Simulation summary

Formula; Space group; System; Theory; Remark; Result; experimental value
rhombohedral ordered KCl₀.₅Br₀.₅; R3̄m; (0001) in-plane biaxial strain of +0.8%; DFT-PBE; -; lattice strain perpendicular to the (0001) planes -0.771 %; -
ZnGeN2; P3m1; +1.5% biaxial strain in the (0001) plane; PET-OMat-S+D3(BJ) (machine-learned potential); without LO-TO splitting; highest phonon wavenumber at q = 0 (without LO–TO splitting) 739 1/cm; unstrained ZnGeN2 (Pna21): highest zone-centre phonon = 785.9 cm⁻¹ (single crystal, polarized micro-Raman)
InGaAlP3; P3m1; -; HSEsol; -; calculated band gap 1.93 eV; -
trigonal ordered W₀.₅Mo₀.₅SSe; P3m1; (0001) in-plane biaxial strain of +2.4%; SevenNet-l3i5+D3(BJ) (machine-learned potential); -; "E_strain 14.74 meV/atom; average in-plane stress (σ_xx + σ_yy)/2 (tensile > 0) 5.055 GPa"; -